{"compound": "orthorhombic indium(I) bromide (InBr)", "space_group": "Cmcm, orthorhombic", "method": "AM05", "volume [Å³ per atom]": 31.6, "observed": "volume = 32.67 Å³/atom (diffraction)"}